high quartz (silica) ((0001)-plane biaxial strain: +1.6%, cell clamped out of plane) was studied in PBEsol (remark: without LO-TO splitting), where its highest zone-center phonon equals 1143 cm-1. In experiments on unstrained SiO2 (P42/mnm), the highest zone-centre phonon is 966.2 cm⁻¹ (Raman).
Within PBE, tetragonal bilayer strontium ruthenate (under uniaxial strain of +2% in the [100] direction) is found to have a volume of 14 Å³/atom. Experiment gives unstrained Sr3Ru2O7 (I4/mmm) a volume of 12.96 Å³/atom (diffraction).